First-principles data

Within rVV10, a Ga_Zr center (next to 3 S and 3 Se) in SSeZr [P1] (1/12 substitution) is found to have an a of 6.545 Å, a b of 7.106 Å, a cell length c of 7.089 Å, a mean dopant-site bond length (CN = 6) of 2.787 Å and a relative change in mean atomic volume of -0.060 %.

Within PBEsol, L10 CoPt [P4/mmm] is found to have a volume of 12.9 Å³ per atom. Experimentally, it has a volume of 13.34 Å³/atom (diffraction).

Within PBEsol, fcc actinium is found to have a near-Fermi-level density of states (DOS, window half-width ≈ 0.4 eV) of 1.597 states/eV per atom.

Within HSE03, a sheet of SnZnSe2 [R3m] (3 layers) (remark: doubtful) is found to have an E_vac − E_VBM of 6.66 eV.

The (11-20) facet of AgAuBi2Sr2 [P-6m2] (thickness t = 7.4 Å) was studied in PBE+D4 (remark: doubtful), where its work function φ equals 3.88 eV.

Within r²SCAN+rVV10, an Al_Sn center (9-fold site) in monoclinic ferroelectric PS3Sn (25% Al doping) is found to have a calculated largest energy gap near the Fermi level of 0.972 eV and a calculated electronic gap between occupied and empty levels of 0.739 eV.

An O_i^{0} center in aluminium fluoride [Pm-3m] (cell size N_atoms = 32) was studied in PBE, where its largest atomic shift in the host crystal equals 1.840 Å.

Hf2TiSnO8 [Immm] was studied in optB88-vdW (remark: doubtful: it includes the strain energy of another functional's geometry), where its ΔH_mix relative to HfTiO4 (Cmmm) and HfSnO4 (Cmmm) equals 15.58 meV per atom.

Within HSE06@PBE, a free-standing 2D crystal of orthorhombic tin monoselenide [Pnma] (layer number N = 1) is found to have an EA of 3.22 eV. In the lab, SnSe (orthorhombic (GeS-type, Pnma)) shows an electron affinity of 4.03 eV ((100) face, photoemission plus optical absorption).

Within LDA, the (11-20) facet of delafossite CoO2Pd [R-3m] (thickness t = 4.2 Å) is found to have a work function φ of 5.03 eV. In experiments on CoO2Pd (R-3m), the work function is 7.8 eV (single crystal, (0001) face, scanning tunnelling microscopy).

A free-standing 2D crystal of CdI2-type tin diselenide (N = 4 layers) was studied in LDA+SOC, where its calculated minimum direct band gap equals 0.746 eV. In experiments on bulk SnSe2 (CdI2 type, P-3m1), the smallest direct gap is 1.97 eV (single crystal, 77 K, allowed direct transitions, optical absorption edge).

Within RPBE+D3, the (010) facet of O4SiSn [P21/c] (thickness t = 9.1 Å) (remark: doubtful: it includes the strain energy of another functional's geometry) is found to have a specific surface energy of 1.16 J m⁻².

Within PBEsol, a free-standing 2D crystal of O2PbSn [P4mm] (N = 3 layers) (remark: doubtful) is found to have an EA of 5.30 eV.

The (11-20) facet of BaNa2S2 [P-3m1] (thickness t = 9.1 Å) was studied in PBEsol, where its specific surface energy equals 0.54 J m⁻².

Within LAK, a V_Hg^{0} center in Hg4S3Te [P-43m] (32-atom cell, μ_i = μ_i(pure element)) (remark: doubtful: it includes the strain energy of another functional's geometry) is found to have a formation enthalpy of 0.93 eV.

HfZr3 [Imm2] was studied in PBE, where its volume equals 23.2 Å³ per atom.

Within PBE, a Se_N center (next to 2 Hf and 4 Ti) in C2Hf3N2Ti [P4mm] (1/8 substitution) is found to have an a of 3.246 Å, a cell length c of 9.248 Å, a mean dopant-site bond length (CN = 6) of 2.522 Å and a relative change in mean atomic volume of 3.964 %.

Within revPBE, As2HfNi4 [P42/mnm] is found to have a near-Fermi-level density of states (DOS, window half-width ≈ 0.4 eV) of 0.725 states/eV per atom.

TiCoNiSi2 [I-4m2] was studied in PBE, where its calculated energy band gap equals 0.00 eV.

Al5As4P [R3m] was studied in rev-vdW-DF2, where its direction-averaged hole mass m_h (harmonic mean) equals 0.258 mₑ.

Within PBE+D3(BJ), GaIn3Se4 [Cm] is found to have an effective mass of electrons of 0.08 mₑ.

Within rSCAN, C8NbTaW2Zr4 [P-1] is found to have a near-Fermi-level density of states (DOS, window half-width ≈ 0.4 eV) of 0.305 states/eV per atom.

Within r2SCAN, AuS2Y [P3m1] is found to have a volume of 24.4 Å³ per atom.

Within PBEsol, InPbTe2 [P4/mmm] is found to have a ΔE_f of -0.29 eV atom⁻¹.

zinc blende GeSi was studied in PBE0@PBE, where its calculated minimum direct band gap equals 2.712 eV.

A V_N^{0} center in WC-type tungsten mononitride (36-site supercell, μ_W at the W-rich limit) was studied in PBEsol, where its formation enthalpy equals -0.56 eV.

A Bi_Se center (next to 1 Sn and 2 Ti) in a sheet of Se4SnTi (12.5% Bi doping) was studied in RPBE+SOC (remark: doubtful), where its work function φ equals 5.00 eV.

Within r2SCAN, In6O12W [R-3] is found to have a ΔE_f of -1.96 eV atom⁻¹.

Within PBEsol, a Ge_Al^{0} center in lanthanum aluminum germanide [I41md] (30-atom cell, μ_i = μ_i(pure element)) (remark: doubtful: it includes the strain energy of another functional's geometry) is found to have a formation enthalpy of 0.19 eV.

A (10-10)-oriented film of AlAs3GaIn (thickness: approx. 7 Å, indexing: ordered cell, substitution: Sb for outermost As) was studied in LDA, where its calculated energy band gap equals 0.16 eV.

Within PET-OMat-S (machine-learned potential), the (001) facet of CoCu2 [I4/mmm] (thickness t = 16.5 Å) is found to have a specific surface energy of 1.59 J m⁻².

A V_Al^{0} center (site 2 of 3) in Al3As2P [Cc] (cell size N_atoms = 36) was studied in HSEsol (remark: doubtful: the moment doesn't fit the electron count, so bands are partly filled on this k-mesh), where its calculated largest energy gap near the Fermi level equals 1.176 eV, its calculated electronic gap between occupied and empty levels equals 0.000 eV, its net μ_spin per cell equals 1.5 μB and its maximum spin magnetic moment on a single atom equals 0.249 μB.